[DFT-HSE06] Ti3HfC2N2 (R-3m): computed bandgap energy = 0.00 eV
[rev-vdW-DF2] wurtzite CdSe (P63mc): Hill-averaged shear modulus G_H = 13.27 GPa, Young's modulus (Voigt–Reuss–Hill average) = 36.46 GPa, energy relative to the NiAs-type phase = -108.0 meV atom⁻¹, Poisson's ratio ν_H in the Hill approximation = 0.374, polycrystalline longitudinal elastic wave velocity v_l = 3.473 km s⁻¹; vs experiment: shear modulus 15.3 GPa, Young's modulus 50 GPa, Poisson's ratio 0.37, longitudinal speed of sound 3.86 km/s (single crystal, 300 K, piezoelectrically active mode)
[r²SCAN+SOC] MnSiN2 (manganese silicon nitride) (P63/mmc) (remark: not the ground state): total magnetic moment per atom = 0.75 μB per atom
[vdW-DF2] Al2Ga4PSb5 (P3m1), +2.25% uniaxial strain along [1-100]: ΔE vs. the undeformed cell = 3.124 meV atom⁻¹, uniaxial normal stress (compression negative) = 1.452 GPa
[DFT-HSE06] barium strontium titanium oxide BaSr2Ti3O9 (P-3m1), +2.4% uniaxial strain along [11-20], other dimensions held: computed smallest valence-to-conduction band gap at the same k-point = 3.382 eV
[MACE-MPA-0 (machine-learned potential)] silver bismuth selenide Ag3BiSe4 (Pc): v_t (polycrystal) = 0.656 km s⁻¹, Debye temperature from elastic constants = 72.39 K
[DFT (LDA)] GaAsS4 (I-4): computed bandgap energy = 1.21 eV
[MACE-MPA-0+D3(BJ) (machine-learned potential)] lutetium indium telluride LuInTe3 (Cmc21): formation energy = -0.77 eV atom⁻¹
[HSE06+D3(BJ)] InPS (C2/m): computed bandgap energy = 1.63 eV
[r²SCAN+D3(BJ)] C6H6Br2As2O (P-1): electron effective mass m* = 2.16 mₑ
[TASK] C7H6ClNO2 (P-1), at 3 GPa: computed bandgap energy = 4.04 eV
[optB86b-vdW] Rh4CoSi2 (R-3m), spins up-up-down: total magnetic moment per atom = 0.11 μB per atom
[DFT-PBEsol] BaSe (barium selenide) (P63/mmc): average volume per atom = 34.8 Å^3/atom; vs experiment: BaSe (Fm-3m): volume 35.94 Å³/atom (diffraction)
[DFT-r2SCAN] thallium indium oxide TlInO2 (Ima2): electron effective mass m* = 0.65 mₑ
[DD-PBE0] lithium calcium chloride LiCaCl3 (Cmc21), +1.12% shear strain between [001] and [010]: computed bandgap energy = 8.19 eV
[DFT-HSE06] BeCuGaTe3 (Cc): computed smallest valence-to-conduction band gap at the same k-point = 1.887 eV
[BEEF-vdW] Hf6P3Se4S2 (C2/m): formation energy = -1.35 eV atom⁻¹
[DFT-HSE06] gold molybdenum oxide Au2MoO4 (Fd-3m): mass density = 8.667 g/cm³, average distance from each atom to its closest neighbor = 1.987 Å, lattice constant a = 9.469 Å, average Au-site bond length (6 nearest neighbors) = 2.543 Å
[DFT-PBEsol] intermetallic NbMoRuCo (F-43m) (remark: doubtful): total magnetic moment per atom = 0.13 μB per atom
[DFT-r2SCAN] Sc4Sb2PSe (P4/mmm): average volume per atom = 22.6 Å^3/atom
[GW (G0W0@r²SCAN)] Na6Si2O7 (sodium pyrosilicate) (P2/c), +1% biaxial strain in the (001) plane: computed smallest valence-to-conduction band gap at the same k-point = 6.216 eV
[DFT-HSE06] palladium nickel copper antimonide PdNiCuSb (Pmmm): DOS near E_F (about ±0.2 eV) = 0.401 states/eV per atom, average electron speed at the Fermi level = 7.416 10⁵ m/s, Hill-averaged shear modulus G_H = 42.02 GPa, Young's modulus (Voigt–Reuss–Hill average) = 115.0 GPa, Poisson's ratio ν_H in the Hill approximation = 0.369, polycrystalline longitudinal elastic wave velocity v_l = 4.478 km s⁻¹
[DFT-r2SCAN] intermetallic Ti3Rh6SnPb2 (Immm): average volume per atom = 15.9 Å^3/atom
[DFT-PBEsol] rhombohedral lanthanum gallate, at 3 GPa: average volume per atom = 11.5 Å^3/atom; vs experiment: LaGaO3 (R-3c) at ambient pressure: volume 11.91 Å³/atom (diffraction)
[DFT-PBEsol] calcium platinum phosphide CaPtP6 (C2/m): average volume per atom = 19.7 Å^3/atom
[GFN1-xTB (tight binding)] rock-salt TiN (Fm-3m): average volume per atom = 9.2 Å^3/atom; vs experiment: volume 9.49 Å³/atom (diffraction)
[DFT-PBEsol] intermetallic MnAu3Cd (P21/m) (remark: without LO-TO splitting): top zone-centre optical mode = 177 cm-1
[DFT-HSE06] Pb3HgSSe3 (Pm): computed smallest valence-to-conduction band gap at the same k-point = 1.811 eV, median of the energy distribution of optical transitions = 4.242 eV
[DFT-r2SCAN] BeO (beryllium oxide) (P42/mnm): hole effective mass (harmonic mean over directions) = 1.238 mₑ, median of the energy distribution of optical transitions = 15.16 eV
[DFT-PBEsol] IrCo2Ni8 (C2/m), -3% uniaxial strain along [010]: maximum first-shell bond length around nickel = 2.597 Å, mean transverse strain ε_trans = 1.194 %
[vdW-DF2] Ba3In2O6 (I4/mmm), -2.4% biaxial strain in the (001) plane (remark: doubtful): R(589 nm) = 13.87 %, refractive index at 589 nm = 2.174
[DFT-HSE06] Sn2Si2CGe3 (Cmm2), +1.5% shear strain between [001] and [010]: computed bandgap energy = 0.00 eV